Benchmark for Sr6Cu3N5 (P42mc)

Volume: calculated: r²SCANh 19.45 Å³/atom; r²SCAN 19.49 Å³/atom | expt.: 19.63 Å³/atom (diffraction)